## MnCa2I6, neutral vacancy on the I sublattice (V_I) in a sheet, 36-atom cell
r2SCAN results
calculated widest gap near the Fermi level: 2.769 eV
calculated gap between filled and empty levels: 0.018 eV

## B1 lead telluride, Hf incorporated on the Pb sublattice (Hf_Pb), 1 in 16
mTASK results
calculated widest gap near the Fermi level: 1.623 eV
calculated gap between filled and empty levels: 0.000 eV
experimental value: undoped PbTe (Fm-3m): band gap 0.32 eV (298 K)

## tetragonal zinc oxide (ZnO) (#108), Ga incorporated on the Zn sublattice (Ga_Zn), 1 in 16
HSE06 results
calculated widest gap near the Fermi level: 2.409 eV
calculated gap between filled and empty levels: 0.000 eV
experimental value: undoped ZnO (hexagonal, P63mc): band gap 3.3 eV

## AlICl6 (P21), Br substituting for I, 1 in 6
r2SCAN+D3(BJ) results
calculated widest gap near the Fermi level: 1.823 eV
calculated gap between filled and empty levels: 1.823 eV

## orthorhombic perovskite barium titanate
LDA results
calculated widest gap near the Fermi level: 2.082 eV
calculated gap between filled and empty levels: 2.082 eV
experimental value: BaTiO3 (tetragonal, P4mm): band gap 3.2 eV

## trigonal TlRbS (#156), N incorporated on the S sublattice (N_S), 1 in 9
HSE06 results
calculated widest gap near the Fermi level: 1.246 eV
calculated gap between filled and empty levels: 1.246 eV
net spin moment of the cell: 1 μB
largest spin moment on one atom: 0.816 μB

## tetragonal CdTlF2Cl (#99), Br incorporated on the Cl sublattice (Br_Cl), 25% Br
HSE06 results
calculated widest gap near the Fermi level: 3.375 eV
calculated gap between filled and empty levels: 3.375 eV

## tetragonal lithium peroxide (LiO) (#136), neutral vacancy on the Li sublattice (V_Li), 32-atom cell
PBEsol0 results
calculated widest gap near the Fermi level: 3.741 eV
calculated gap between filled and empty levels: 2.069 eV
net spin moment of the cell: 1 μB
largest spin moment on one atom: 0.347 μB
experimental value: undoped LiO (P63/mmc): optical gap 3.0 eV (powder, 295 K, UV/Vis diffuse reflectance)

## TiSi3O8 (P3), S substituting for O (site 3 of 4), 1 in 24
HSE06 results
calculated widest gap near the Fermi level: 4.524 eV
calculated gap between filled and empty levels: 4.524 eV

## triclinic ordered GaP0.625As0.375 (#1)
PBEsol results
calculated widest gap near the Fermi level: 1.150 eV
calculated gap between filled and empty levels: 1.150 eV

## MgCdZn2Te4 (Pm)
DD-r2SCANH results
calculated widest gap near the Fermi level: 2.395 eV
calculated gap between filled and empty levels: 2.395 eV

## SnZr4Se10, ultrathin sheet
HSE12 results
calculated widest gap near the Fermi level: 1.332 eV
calculated gap between filled and empty levels: 1.332 eV

## tetragonal Mg2BaP2 (#139)
PBEsol results
calculated widest gap near the Fermi level: 0.525 eV
calculated gap between filled and empty levels: 0.525 eV

## orthorhombic MnMg3N3 (#63), C incorporated on the N sublattice (C_N) (6-fold site), 1 in 12
DD-PBE0 results
calculated widest gap near the Fermi level: 1.126 eV
calculated gap between filled and empty levels: 1.126 eV
net spin moment of the cell: 1 μB
largest spin moment on one atom: 1.682 μB

## monoclinic AlIn5As3Sb3 (#6), neutral interstitial H atom (H_i), 24-atom cell
HSE06 results
calculated widest gap near the Fermi level: 0.511 eV
calculated gap between filled and empty levels: 0.000 eV

## orthorhombic calcium pyroantimonate (Ca2Sb2O7) (#74)
HISS results
calculated widest gap near the Fermi level: 4.888 eV
calculated gap between filled and empty levels: 4.888 eV
experimental value: band gap 4.02 eV

## Nb2Co2GaSb (I-42d)
PBE0 results
calculated widest gap near the Fermi level: 1.931 eV
calculated gap between filled and empty levels: 1.931 eV

## monoclinic ordered Sn0.25Ge0.75Se2 (#5)
TPSSh results
calculated widest gap near the Fermi level: 2.428 eV
calculated gap between filled and empty levels: 2.428 eV

## cubic zinc selenide
LDA results
calculated widest gap near the Fermi level: 1.040 eV
calculated gap between filled and empty levels: 1.040 eV
experimental value: band gap 2.82 eV

## orthorhombic ordered Ga0.5Al0.5As0.25Sb0.75 (#25)
HSE06 results
calculated widest gap near the Fermi level: 0.848 eV
calculated gap between filled and empty levels: 0.848 eV

## monoclinic Fr2Te3 (#9), Se incorporated on the Te sublattice (Se_Te) (5-fold site), 1 in 18
PBEsol results
calculated widest gap near the Fermi level: 0.477 eV
calculated gap between filled and empty levels: 0.477 eV

## monoclinic barium orthogermanate (Ba2GeO4) (#11), neutral vacancy on the Ge sublattice (V_Ge), 28-atom cell
vdW-DF results
calculated widest gap near the Fermi level: 2.734 eV
calculated gap between filled and empty levels: 2.734 eV

## triclinic Ga2HgS2Se2 (#1), Cd incorporated on the Hg sublattice (Cd_Hg), 1 in 5
PBEsol results
calculated widest gap near the Fermi level: 1.291 eV
calculated gap between filled and empty levels: 1.291 eV

## α-Zn3P2 (P42/nmc), Te substituting for Zn (site 2 of 3), 1 in 24
HSE06 results
calculated widest gap near the Fermi level: 0.914 eV
calculated gap between filled and empty levels: 0.914 eV
experimental value: undoped Zn3P2 (tetragonal, P42/nmc): band gap 1.5 eV (direct)

## In6GaPAs6 (Imm2), Sn substituting for In (site 4 of 6), 1 in 12
HSE06 results
calculated widest gap near the Fermi level: 0.268 eV
calculated gap between filled and empty levels: 0.000 eV

## Ta2O5 (Pmmn), Y substituting for Ta, 25% Y
TASK results
calculated widest gap near the Fermi level: 2.705 eV
calculated gap between filled and empty levels: 2.705 eV
experimental value: undoped Ta2O5 (phase not stated): band gap 4.0 eV

## Sc5GaN6 (Pmmm)
HSE06 results
calculated widest gap near the Fermi level: 1.339 eV
calculated gap between filled and empty levels: 1.339 eV

## ordered Cd0.5Hg0.5Te, ultrathin sheet
HSE06 results
calculated widest gap near the Fermi level: 2.402 eV
calculated gap between filled and empty levels: 2.402 eV

## LuO2 (C2/m), Sc substituting for Lu, 1 in 8
HSE06 results
calculated widest gap near the Fermi level: 5.836 eV
calculated gap between filled and empty levels: 5.836 eV

## rhombohedral TiLi2TeO6 (#146), Pb incorporated on the Li sublattice (Pb_Li) (3-fold site), 1 in 8
r2SCAN results
calculated widest gap near the Fermi level: 1.334 eV
calculated gap between filled and empty levels: 0.000 eV
experimental value: undoped TiLi2TeO6 (Pnn2): band gap 3.67 eV

## YSeF (P21/m), Sb substituting for Se (site 4 of 4), 1 in 16
HSE06 results
remark: doubtful: the run may have ended in a false, metastable or unconverged electronic or spin state
calculated widest gap near the Fermi level: 1.601 eV
calculated gap between filled and empty levels: 0.000 eV

## rhombohedral OsFrF6 (#148), neutral interstitial Li atom (Li_i), 24-atom cell
DD-r2SCANH results
remark: doubtful
calculated widest gap near the Fermi level: 2.854 eV